Computed values

[PBEsol] Hf₂TaV₃C₄ [C2, #5] (remark: doubtful: it relaxed to a cell whose proportions differ from the given one's by over 8%): mean atomic volume = 12.3 A^3/atom
[LDA] α-Sn [Fd-3m], +0.5% biaxial strain in the (110) plane: mean atomic volume = 34.5 A^3/atom; vs expt.: unstrained Sn (Fd-3m): volume 34.19 Å³/atom (diffraction)
[LDA] Heusler VNi2Sn [Fm-3m]: mean atomic volume = 12.9 A^3/atom; vs expt.: volume 13.74 Å³/atom (diffraction)
[PBEsol] In₅Sn [Cmmm, #65]: mean atomic volume = 25.7 A^3/atom
[r²SCAN] ordered In₀.₅Ga₀.₅As₀.₇₅Sb₀.₂₅ [P3m1, #156], ε_[1-100] = +0.8%, uniaxial: mean atomic volume = 27.3 A^3/atom
[HSE06] Sr₂PbS₄ [P2₁/m, #11]: mean atomic volume = 28.2 A^3/atom
[PET-OMat-S (machine-learned potential)] NiAs-type AuSn, ε_[11-20] = +1%, uniaxial: mean atomic volume = 23.9 A^3/atom; vs expt.: unstrained AuSn (P63/mmc): volume 22.35 Å³/atom (diffraction)
[PET-OMat-S (machine-learned potential)] Ta₃RuCd₂ [P4/mmm, #123]: mean atomic volume = 18.2 A^3/atom
[HSE06] PbCd₃Se₄ [Cm, #8]: mean atomic volume = 29.9 A^3/atom
[HSE06] SrRuTeO6 [P312]: mean atomic volume = 14.1 A^3/atom
[HSE06] magnesium tungstate [I4₁/a, #88]: mean atomic volume = 11.0 A^3/atom; vs expt.: MgWO4 (P2/c): volume 10.98 Å³/atom (diffraction)
[r²SCAN] Zn₂Ga₂O₅ [R3m, #160], +3% biaxial strain parallel to (10-10): mean atomic volume = 11.2 A^3/atom